Task: estimate the PBEsol result for rhombohedral CdHgSe2 [R3m].
Answer: VRH shear modulus G 14.72 GPa, E_Hill 40.33 GPa, elastic modulus C11 77.11 GPa, elastic modulus C12 42.25 GPa, elastic modulus C13 36.90 GPa and elastic modulus C33 80.56 GPa

Q: What does PET-OMAD-S (machine-learned potential) give for cubic BiLiMg [F-43m]?
A: The VRH shear modulus G is 17.24 GPa, the E_Hill is 45.03 GPa, the elastic modulus C11 is 51.95 GPa, the elastic modulus C12 is 32.12 GPa, the elastic modulus C44 is 24.96 GPa and the νH is 0.306.

Task: estimate the PET-OMat-S (machine-learned potential) result for antiperovskite CdNi3N.
Answer: VRH shear modulus G 64.89 GPa, E_Hill 174.1 GPa, elastic modulus C11 289.7 GPa, elastic modulus C12 129.8 GPa, elastic modulus C44 56.41 GPa and νH 0.342

Task: estimate the PBEsol result for rhombohedral AlScN2 [R-3m].
Answer: VRH shear modulus G 160.3 GPa, E_Hill 391.3 GPa, elastic modulus C11 475.1 GPa, elastic modulus C12 127.7 GPa and elastic modulus C13 95.20 GPa

Task: estimate the PBEsol result for antifluorite Rb2Se [Fm-3m].
Answer: VRH shear modulus G 7.02 GPa, E_Hill 18.30 GPa, elastic modulus C11 26.77 GPa, elastic modulus C12 9.81 GPa, elastic modulus C44 6.20 GPa and νH 0.303

Q: What does PBEsol give for trigonal AlBaSiH [P3m1] (-2.4% axial strain in the [0001] direction)?
A: The VRH shear modulus G is 43.12 GPa, the E_Hill is 102.8 GPa, the elastic modulus C11 is 140.1 GPa, the elastic modulus C12 is 32.93 GPa and the elastic modulus C13 is 31.06 GPa.

Q: What does PBEsol give for antifluorite Na2O?
A: The VRH shear modulus G is 31.84 GPa, the E_Hill is 78.43 GPa, the elastic modulus C11 is 107.4 GPa, the elastic modulus C12 is 19.31 GPa, the elastic modulus C44 is 25.58 GPa and the νH is 0.231.

In the lab, SnO2 (P42/mnm) shows a shear modulus of 101.7 GPa, a Young's modulus of 263 GPa (298 K), a C11 of 261.7 GPa (cassiterite (rutile structure), 298 K), a C12 of 177.2 GPa (cassiterite (rutile structure), 298 K) and a C13 of 155.5 GPa (cassiterite (rutile structure), 298 K).
Q: What does PBEsol give for rutile SnO2 [P4_2/mnm] (initial structure: rutile)?
A: The VRH shear modulus G is 87.78 GPa, the E_Hill is 228.3 GPa, the elastic modulus C11 is 228.7 GPa, the elastic modulus C12 is 161.2 GPa and the elastic modulus C13 is 142.8 GPa.

Q: What does PET-OMAD-S (machine-learned potential) give for cubic Mo3Nb [Fm-3m]?
A: The VRH shear modulus G is 81.74 GPa, the E_Hill is 219.6 GPa, the maximum zone-centre vibrational frequency of the computational cell is 233.3 cm^-1, the ΔE_mix vs. Im-3m Mo and Im-3m Nb is -78.30 meV atom⁻¹, the νH is 0.343 and the aggregate compressional wave velocity VP is 5.848 km/s.

Task: estimate the PET-OMAD-S (machine-learned potential) result for LiIrGa2 [Fm-3m] (at 9 GPa).
Answer: VRH shear modulus G 38.12 GPa, E_Hill 106.5 GPa, elastic modulus C11 180.4 GPa, elastic modulus C12 166.2 GPa, elastic modulus C44 95.60 GPa and νH 0.396

Q: What does PET-OMAD-S (machine-learned potential) give for tetragonal W2Ge3 [I4/mmm]?
A: The VRH shear modulus G is 81.56 GPa, the E_Hill is 215.1 GPa, the elastic modulus C11 is 306.0 GPa, the elastic modulus C12 is 151.3 GPa, the elastic modulus C13 is 129.7 GPa and the elastic modulus C33 is 347.6 GPa.

In experiments on Pt (Fm-3m), the shear modulus is 61 GPa (fcc, commercial purity), the Young's modulus is 168 GPa (fcc), the C11 is 346.7 GPa (single crystal, 300 K), the C12 is 254 GPa (extrapolated to 0 K), the C44 is 76.5 GPa (single crystal, 300 K) and the Poisson's ratio is 0.39 (298 K).
Task: estimate the PET-OMAD-S (machine-learned potential) result for face-centered cubic Pt.
Answer: VRH shear modulus G 39.67 GPa, E_Hill 113.3 GPa, elastic modulus C11 296.9 GPa, elastic modulus C12 246.9 GPa, elastic modulus C44 54.09 GPa and νH 0.428

Measurements on unstrained AlAs (F-43m) find a shear modulus of 44 GPa, a Young's modulus of 116 GPa and a Poisson's ratio of 0.27.
Q: What does PBEsol give for zinc-blende AlAs [F-43m] (+1% uniaxial strain along [111])?
A: The VRH shear modulus G is 39.65 GPa, the E_Hill is 100.1 GPa, the total energy per atom referenced to zero strain is 0.879 meV atom⁻¹, the axial stress under uniaxial loading (tensile positive) is 1.236 GPa and the νH is 0.263.

Q: What does PET-OMAD-S (machine-learned potential) give for Ga2PN [P-4m2]?
A: The VRH shear modulus G is 65.89 GPa, the E_Hill is 165.8 GPa, the elastic modulus C11 is 225.5 GPa, the elastic modulus C12 is 37.33 GPa, the elastic modulus C13 is 84.21 GPa and the elastic modulus C33 is 167.8 GPa.

Experimentally, ZnSe (F-43m) has a shear modulus of 29.1 GPa and a Young's modulus of 70 GPa (CVD material).
Q: What does PBE give for wurtzite ZnSe [P63mc]?
A: The VRH shear modulus G is 26.53 GPa, the E_Hill is 68.84 GPa, the elastic modulus C11 is 94.53 GPa, the elastic modulus C12 is 42.71 GPa and the elastic modulus C13 is 31.27 GPa.

Task: estimate the PET-OMAD-S (machine-learned potential) result for tetragonal Zn2MgTe3 [I-4m2].
Answer: VRH shear modulus G 17.98 GPa, E_Hill 47.38 GPa, elastic modulus C11 72.43 GPa, elastic modulus C12 20.92 GPa, elastic modulus C13 35.77 GPa and elastic modulus C33 60.46 GPa

Q: What does PBEsol give for SrCd2Sb2 [P-3m1]?
A: The VRH shear modulus G is 18.19 GPa, the E_Hill is 47.81 GPa, the elastic modulus C11 is 81.30 GPa, the elastic modulus C12 is 30.13 GPa, the elastic modulus C13 is 25.46 GPa and the elastic modulus C33 is 64.43 GPa.

Task: estimate the PET-MAD-S 1.6 (machine-learned potential) result for tetragonal WRuN [P4/nmm].
Answer: VRH shear modulus G 119.9 GPa, E_Hill 321.5 GPa, elastic modulus C11 642.6 GPa, elastic modulus C12 238.1 GPa, elastic modulus C13 221.1 GPa and elastic modulus C33 440.5 GPa

Q: What does PET-OMAD-S (machine-learned potential) give for TiNi2Sn [Fm-3m]?
A: The VRH shear modulus G is 39.71 GPa, the E_Hill is 110.0 GPa, the elastic modulus C11 is 180.1 GPa, the elastic modulus C12 is 149.3 GPa, the elastic modulus C44 is 73.26 GPa and the νH is 0.385.

Q: What does PBEsol give for Cs2AgInCl6 double perovskite [Fm-3m]?
A: The VRH shear modulus G is 12.08 GPa, the E_Hill is 32.23 GPa, the elastic modulus C11 is 50.28 GPa, the elastic modulus C12 is 23.52 GPa and the elastic modulus C44 is 11.28 GPa.

Q: What does PBEsol give for monoclinic TaAs2 [C2/m]?
A: The VRH shear modulus G is 104.0 GPa, the E_Hill is 252.6 GPa, the νH is 0.214, the aggregate compressional wave velocity VP is 5.254 km/s, the polycrystalline transverse sound velocity is 3.170 km/s and the Debye temperature derived from elastic moduli is 400.5 K.

Task: estimate the PET-OMat-S (machine-learned potential) result for tetragonal Nb2TaTiN4 [P4mm].
Answer: VRH shear modulus G 117.2 GPa, E_Hill 309.8 GPa, elastic modulus C11 473.2 GPa, elastic modulus C12 284.4 GPa, elastic modulus C13 161.3 GPa and elastic modulus C33 456.5 GPa

Q: What does PBEsol give for rhombohedral HgCdSeTe [R3m]?
A: The VRH shear modulus G is 14.09 GPa, the E_Hill is 38.35 GPa, the elastic modulus C11 is 70.09 GPa, the elastic modulus C12 is 37.01 GPa, the elastic modulus C13 is 31.80 GPa and the elastic modulus C33 is 72.57 GPa.

Task: estimate the PBEsol result for trigonal AlGaInN3 [P3m1] (under biaxial strain of -1.6% in the (0001) plane).
Answer: VRH shear modulus G 82.12 GPa, E_Hill 214.7 GPa, elastic modulus C11 321.4 GPa, elastic modulus C12 125.7 GPa and elastic modulus C13 97.90 GPa